compound  symmetry  case  method  remark  formation energy per atom [eV per atom]  experiment
Au3Cu3Pt2  P2/m  1 + 1 superlattice  r²SCAN+rVV10  doubtful: it includes the strain energy of another functional's geometry  -0.09  -
AsGa2In2P2Sb  P-4  2 + 2 superlattice  HSE06 hybrid DFT  -  -0.33  -
Hf2Sc4CuAu  Pmmm  1 + 1 superlattice  DFT (PBEsol)  -  -0.25  -
TiV3  P4/nmm  -  HSE06 hybrid DFT  -  0.05  -
MoPt4W  Pmmm  1 + 1 superlattice  WC  doubtful: it includes the strain energy of another functional's geometry  -0.38  -
Ca2InPd2  Immm  -  PET-OMAD-S (machine-learned potential)  -  -0.71  -
Bi2CdZn2  P-3m1  -  SevenNet-0 (machine-learned potential)  -  0.09  -
NiPTa  Pnma  -  DFT (PBEsol)  -  -0.86  -
MnCo2Sn  Fm-3m  -  HSE06 hybrid DFT  doubtful: it includes the strain energy of another functional's geometry  -0.13  formation enthalpy = -62.41 kJ/mol (powder, 298 K, high-temperature direct synthesis calorimetry)
Au2HfHgLi2  Cm  -  r²SCAN+SOC  doubtful: it includes the strain energy of another functional's geometry  -0.37  -
ZrNbCN  Pmma  -  r²SCAN-L  doubtful: it includes the strain energy of another functional's geometry  -1.16  -
C2CdHgN4  R-3m  1 + 1 superlattice  DFT (PBEsol)  -  0.28  -